DFT results

Crystal  Space group  System  Method  Remark  Atomic volume [Å^3/atom]  experiment
NbTaSi2C4  #156  ε_[11-20] = -2.4%, uniaxial  HSE06  -  12.1  -
HfGeSe4  I41/a  -  r2SCAN  -  22.8  -
L12 Pt3Ag  -  -  PBEsol  -  15.3  volume 14.83 Å³/atom (diffraction)
KLi2BiS4  I-42m  -  SevenNet-0 (machine-learned potential)  -  25.5  -
ordered Ba0.8Ca0.2Te  #166  -  PBEsol  -  39.5  -
CuBC4N4  P-43m  +2.4% biaxial strain in the (111) plane  N12  -  15.8  -
Mg3Co4Si4  #217  -  MS-B86bl  -  14.7  -
D019 Mn3Ge  -  ε_[0001] = -0.75%, uniaxial  HSE06  -  16.5  -
MgGa2Si2  #139  -  r2SCAN  -  18.6  -
TiPt6Pd  #123  (001) biaxial strain, ε = +2%  PBEsol  -  15.0  -
Ca3SbIBr2  #123  -  rMS-RPBEl  -  36.1  -
Al3BN2P2  P-4m2  at 12 GPa  PET-OMAD-S+D3(BJ) (machine-learned potential)  -  11.7  -
CaC2-type BaO2  -  -  PBEsol+D3(BJ)  -  15.9  volume 16.33 Å³/atom (diffraction)
Mg2Bi3As  #5  -  HSEsol+SOC  -  29.5  -
Ge13C  #119  (001) biaxial strain, ε = +1%  GFN1-xTB (tight binding)  -  22.7  -
GeBi4Te7  #164  -  GFN1-xTB (tight binding)  -  28.9  -
BCl  P42/nmc  at 1.5 GPa  LDA  -  17.3  BCl (P42/nmc) at ambient pressure: volume 22.29 Å³/atom (diffraction)
CaY4Se7  Cm  -  LDA  -  24.6  -
CuNiO2  #47  -  r2SCAN  doubtful  9.1  -
AuIn2Ga  #160  -  AM05  -  22.9  -
BaPb3S4  #65  ε_[010] = +0.8%, uniaxial  PET-MAD-S 1.6 (machine-learned potential)  -  28.5  -
RuSi  #62  -  r2SCAN  -  13.4  -
TiAl3-type VPt3  -  -  r2SCAN+D3(BJ)  -  14.5  volume 14.36 Å³/atom (diffraction)
fluorite-type Al2Cu  Fm-3m  -  LDA  -  15.2  Al2Cu (I4/mcm): volume 14.96 Å³/atom (diffraction)